Al2CrO5 (Cmcm) by HSE06 → E (HSE06) 296 GPa, elastic shear modulus μ at the HSE06 level 116 GPa, Heyd–Scuseria–Ernzerhof (HSE06) bulk modulus B 217 GPa, modulus of elasticity in the stiffest direction 356 GPa
Hf4NiB (C2/m) by r2SCAN → atomic volume 17.1 Å^3/atom
Co2HfGe(111) surface (Fm-3m) by r2SCAN → surface formation energy 2.38 J m-2
Fe3Zn3As4 (C2/m) by r2SCAN+rVV10 → formation energy from the elements -0.08 eV atom⁻¹
β-Ca2SiO4 (P21/c) by r2SCAN → crystallographic density D_x 3.33 g/cc, atomisation energy per atom 6.20 eV atom⁻¹ [experiment: density 3.28 g/cm³ (monoclinic (belite))]
CuZnVO4(101) surface (I212121) by r2SCAN+U+rVV10 → surface formation energy 0.80 J m-2
SrCoF6 (R-3) by r2SCAN → atomic volume 11.9 Å^3/atom
ReFe (P4/nmm) by r2SCAN → maximum local magnetic moment 2.76 μB, saturation magnetization 1.20 T, absolute value of the spin polarization at E_F 0.00 %, ferromagnetic stabilization energy relative to the lowest competing magnetic order 13 meV per magnetic atom
In4WO5 (P2/c) by r2SCAN → theoretical E_gap 0.00 eV
Mo2O3 (P6322), double counting: following, kelvin: 600 by r2SCAN+DMFT at 600 K, paramagnetic → DMFT bandgap E_g in the PM phase 0.0 eV, m*/m_DFT from DMFT 1.32, maximum single-axis long-lived local moment of the paramagnetic phase from DMFT 0.18 μB, largest single-axis instantaneous local moment from dynamical mean-field theory 1.74 μB
ScTa3V2Fe12 (I-4m2), double counting: fixed, bands: r2scan, kelvin: 600 by r2SCAN+DMFT at 600 K with a fixed double counting → spectral weight on magnetic ions normalised to the total at the poorer edge of the DMFT energy gap, assigned 0 if there is no gap or a broad band sets it 0.00 %
TlYNbO2 (P-3m1) by r2SCAN (remark: the magnetic order is undecided) → maximum local magnetic moment 0.22 μB, saturation magnetization 0.06 T, absolute value of the spin polarization at E_F 44 %, ferromagnetic stabilization energy relative to the lowest competing magnetic order 0.0 meV per magnetic atom
Cu2ThO4 (I41/a) by r2SCAN+U → formation energy from the elements -2.23 eV atom⁻¹
NaSbF6 (R-3) by r2SCAN+rVV10 → net spin moment 0.00 μB/atom
Sc2Te2S (P21/m) by r2SCAN+rVV10 → crystallographic density D_x 4.76 g/cc, energy relative to competing phases 67 meV per atom, atomisation energy per atom 4.94 eV atom⁻¹, density of states at the Fermi energy 0.02 per eV per atom
WMn2B4 (Imm2) by r2SCAN → net spin moment 0.76 μB/atom
CoAl2Se4 (Pna21) by r2SCAN+rVV10 → formation energy from the elements -0.79 eV atom⁻¹
Cu5RuO4 (P21/m) by r2SCAN (remark: the magnetic order is undecided) → maximum local magnetic moment 1.06 μB, saturation magnetization 0.00 T, absolute value of the spin polarization at E_F 0.00 %, ferromagnetic stabilization energy relative to the lowest competing magnetic order -51 meV per magnetic atom
Ge2Bi5 (Pmna) by r2SCAN+rVV10 → atomic volume 32.7 Å^3/atom
TiIr2O7 (P21/c) by r2SCAN+rVV10 → formation energy from the elements -1.56 eV atom⁻¹
Mn2VS4 (P-1) by r2SCAN+rVV10 → crystallographic density D_x 3.95 g/cc, energy relative to competing phases 12 meV per atom, atomisation energy per atom 4.54 eV atom⁻¹
Sr3MnO4 (Pca21) by r2SCAN → maximum local magnetic moment 3.78 μB, saturation magnetization 0.00 T, ferromagnetic stabilization energy relative to the lowest competing magnetic order -131 meV per magnetic atom
CdHf2O5 (Cmcm) by r2SCAN → formation energy from the elements -3.11 eV atom⁻¹
BaAlSn3 (Cm) by r2SCAN → crystallographic density D_x 5.52 g/cc, atomisation energy per atom 3.48 eV atom⁻¹, density of states at the Fermi energy 0.079 per eV per atom
Co2Pd2Zn9 (I-43m) by r2SCAN → formation energy from the elements -0.15 eV atom⁻¹
Na3Sr5Nb4V4O24 (P1) by r2SCAN (remark: the magnetic order is undecided) → maximum local magnetic moment 1.05 μB, saturation magnetization 0.12 T
tetragonal Mn2B (I4/mcm), (111) surface by r2SCAN → work function Φ 4.39 eV
fluorite-type CoSi2 (Fm-3m) by r2SCAN → atomic volume 12.5 Å^3/atom [experiment: volume 12.87 Å³/atom (diffraction)]
Cd4MnFe4Al6S20 (R-3m) by r2SCAN → elastic shear modulus 33 GPa, tensile modulus 86 GPa
Fe11CuAl22 (P4mm) by r2SCAN → K_0 126 GPa
MnZrO3 (Pnma) by r2SCAN+U → maximum local magnetic moment 4.17 μB, saturation magnetization 0.00 T, ferromagnetic stabilization energy relative to the lowest competing magnetic order -15 meV per magnetic atom
LiSrCl3 (Cmcm) by r2SCAN0 → theoretical E_gap 7.57 eV